BiGaS₃ in P2₁/m, no. 11 / DFT (PBEsol) / transverse speed of sound in a polycrystal: 1.347 km/s / elastic Debye temperature: 152.6 K
hexagonal lanthana in P3̄m1, no. 164, +5.4% [11̄00]/[0001] shear strain / HSE06 hybrid DFT / calculated band gap: 5.2 eV [experiment: unstrained La2O3 (P-3m1): band gap 5.4 eV (single crystal, optical absorption edge)]
Zn2Y2Cu2As3P in Cm / GAM / volume: 20 Å³ per atom
Y₂GeS in R3̄m, no. 166 / DFT (PBEsol) / lowest optical phonon at the zone centre (negative if imaginary): 135.0 cm⁻¹
BaMn₂SbAs in I4mm, no. 107 / r2SCAN meta-GGA (remark: not the ground state; doubtful: it relaxed to a cell whose proportions differ from the given one's by over 8%) / net moment: 1.9 μB per atom
MgHg₂SeTe₂ in P3m1, no. 156, in the unit cell of CdHg₂SeTe₂ / PBE0 / calculated band gap: 0.9 eV
SrCaSi in F4̄3m, no. 216 / GLLB-SC / mean electron mass: 0.52 electron masses
ordered CaZnGe₀.₅Sn₀.₅ in P6̄m2, no. 187, in the unit cell of Sr₂Zn₂GeSn / r2SCAN meta-GGA (remark: without LO-TO splitting) / top optical phonon: 211 cm⁻¹
PbGe₅Si₂ in Pmm2, no. 25 / PET-OMat-S (machine-learned potential) / energy of formation: 0.1 eV per atom
ordered V₂Ga₀.₅Al₀.₅N in P6̄m2, no. 187 / DFT (PBEsol) / density of states within about 0.2 eV of the Fermi level: 0.739 states/eV per atom / shear modulus (Hill average): 125.5 GPa / Young's modulus (Hill average): 308.1 GPa / elastic constant C11: 328.9 GPa / elastic constant C12: 66.37 GPa / elastic constant C13: 144.0 GPa
ordered Ca₂Si₀.₅Ge₀.₅ in R3̄m, no. 166 / HSE06 hybrid DFT / calculated band gap: 1.0 eV
CaScCu₂Pb₂ in P3̄m1, no. 164, +1.5% (0001) biaxial strain / HSE06 hybrid DFT / density of states within about 0.2 eV of the Fermi level: 0.335 states/eV per atom / mean in-plane stress, positive in tension: 2.239 GPa